Computed values

With HSE06, we obtain for SrLa2RuO6 (R-3) a unit cell dimension a of 6.093 Å and a cell parameter along the c axis of 13.74 Å.
Calculations on GaAl2In2P4As (#44) with HSE06 yield a mean atomic volume of 22.8 Å³ per atom.
Calculations on the point defect V_{Cd}× (site 4 of 4) in Cd7Se5Te2 (#119) (28-atom simulation cell) with HISS yield a calculated largest eigenvalue gap in the neighborhood of the Fermi level of 1.816 eV and a calculated ε(lowest unoccupied) − ε(highest occupied) of 1.816 eV.
Calculations on Ti-site vanadium in Zn2Ir4TiHf (#123) (1 out of 4) with r2SCAN+rVV10 yield a substitution energy E_sub of 1.60 eV.
With r2SCAN, we obtain for Ag5PtNi2 (#65) a ΔEf of 0.18 eV per atom.
With r2SCAN, we obtain for RhAsTe (Pca21) a harmonic mean of the directional hole effective masses of 0.287 m0.
With SG4, we obtain for WTaSe3Te (#44) an electronic density of states near the Fermi level (within about 0.4 eV) of 0.460 states/eV per atom.
With MS0, we obtain for TaMoO4 (I41md) (remark: doubtful: it includes the strain energy of another functional's geometry) a ΔEf of -2.36 eV per atom.
Calculations on the (111) surface of L12 CrPt3 (Pm-3m) (8.9 Å film) with PBEsol+DMFT yield a maximum dynamically screened moment of a d shell in the paramagnetic state of 4.110 μB and a largest instantaneous d-electron local moment of 4.234 μB.
With PBEsol, we obtain for IrSr6Ba8 (#148) (remark: without LO-TO splitting) a highest Γ-point phonon frequency of 115 cm⁻¹.
Calculations on the (010) surface of W2Mo2Co (Cm) (4.7 Å film) with EAM (force field) yield a surface formation energy of 2.65 J m⁻².
With HSE06, we obtain for AlGaBa(11-20) surface (#187) (17.7 Å thick layer) a vacuum work function of 3.20 eV.
Calculations on the point defect Mg_{In} in Ga2InLa4 (#166) (1 out of 4) with r2SCAN yield an electronic density of states near the Fermi level (within about 0.4 eV) of 0.878 states/eV per atom.
Calculations on In5Rh2 (#12) with PET-OMat-S (machine-learned potential) (remark: without LO-TO splitting) yield a highest Γ-point phonon frequency of 208 cm⁻¹.
Calculations on Al2RhW (#65) with r2SCAN yield an incompressibility of 206 GPa.
With rVV10, we obtain for a 2D slab of SnCd2Br6 (#12) (1-layer-thick film) a calculated bandgap energy of 2.48 eV.
Calculations on AgMgF4 (#14) with r2SCAN yield a shortest nearest-neighbor distance of 1.968 Å.
Calculations on In4AlN2As3 (R3m) with PET-OMat-S (machine-learned potential) yield an incompressibility of 66 GPa.
With r2SCAN, we obtain for the point defect Cd_{Ti} (site 2 of 2) in Al3Ti (#139) (doped with 25% cadmium) an electronic density of states near the Fermi level (within about 0.4 eV) of 0.443 states/eV per atom.
Calculations on zincblende ZnS (#216) with Stillinger-Weber (force field) yield a mean atomic volume of 19.7 Å³ per atom. In experiments on ZnS (F-43m), the volume is 19.78 Å³/atom (diffraction).
Calculations on a film with its surfaces parallel to the (111) planes of Al2Ir6B (approximately 9 Å thick, indexed in the ordered unit cell, with In on the outermost Al sites) with PBEsol yield an electronic density of states near the Fermi level (within about 0.2 eV) of 0.876 states/eV per atom.
With r2SCAN, we obtain for GaZnNi4Hf2(11-20) surface (#164) (10.1 Å thick layer) an electronic density of states near the Fermi level (within about 0.2 eV) of 0.620 states/eV per atom.
With rVV10, we obtain for a 2D slab of BiSeI (#11) (1-layer-thick film) a ΔEf of -0.50 eV per atom.
Calculations on the (100) surface of K2NiF4-type Ca2SiO4 (I4/mmm) (3.6 Å film) with r2SCAN yield an electron affinity (EA) of 1.11 eV.
Calculations on Ir3Si(101) surface (#140) (10.9 Å thick layer) with mBEEF (remark: doubtful: it includes the strain energy of another functional's geometry) yield a surface formation energy of 2.59 J m⁻².
With PBEsol, we obtain for the point defect Hg_{Al} (6-fold site) in Al3Pt2 (#164) (1 out of 18) a substitution energy E_sub of 2.14 eV.
With revPBE0, we obtain for stannite SnCdCu2Te4 a calculated ε(lowest unoccupied) − ε(highest occupied) of 1.285 eV.
Calculations on the point defect Pt_{Au} in AuCo4Ti (#216) (1 out of 4) with PBEsol+DMFT yield a maximum dynamically screened moment of a d shell in the paramagnetic state of 0.709 μB and a largest instantaneous d-electron local moment of 1.622 μB.
Calculations on the point defect Hg_{Ag} in chalcopyrite AlAgS2 (#122) (1 out of 8) with r2SCAN yield a calculated largest eigenvalue gap in the neighborhood of the Fermi level of 1.546 eV and a calculated ε(lowest unoccupied) − ε(highest occupied) of 0.000 eV. Measurements on undoped AlAgS2 (I-42d) find a band gap of 3.19 eV (single crystal, 300 K, thermoreflectance).
With PBEsol, we obtain for the (110) surface of Ta3NbC (C2/m) (9.4 Å film) a vacuum work function of 3.64 eV.
With HISS, we obtain for CaScTiPt2 (I-4m2) a calculated bandgap energy of 0.00 eV.
With BEEF-vdW, we obtain for Ga4Rh5Fe (#123) (remark: doubtful: it includes the strain energy of another functional's geometry) a ΔEf of -0.55 eV per atom.